Computed values

- Cd2Nb2O7 (space group Fd-3m): HSEsol cell volume per atom 12.4 Å³/atom [measured: volume 12.67 Å³/atom (diffraction)]
- beta-Ga$_{2}$O$_{3}$ (space group C2/m, No. 12): DFT-r2SCAN cell volume per atom 10.5 Å³/atom [measured: volume 10.44 Å³/atom (273 K, diffraction)]
- La2C2Se (space group C2/c): DFT-HSE06 cell volume per atom 21.7 Å³/atom
- CuHgInTe$_{3}$ (space group Cm, No. 8): DFT-r2SCAN cell volume per atom 32.0 Å³/atom